LDA (VWN) gives C2NbSi (R3m) a density of states within about 0.2 eV of the Fermi energy of 0.472 states/eV per atom and a mean Fermi speed of 3.338 10⁵ m/s.

TPSS predicts that Ga2La (P6/mmm) has an atomic volume of 23.5 Å³ per atom. In experiments on it, the volume is 23.79 Å³/atom (diffraction).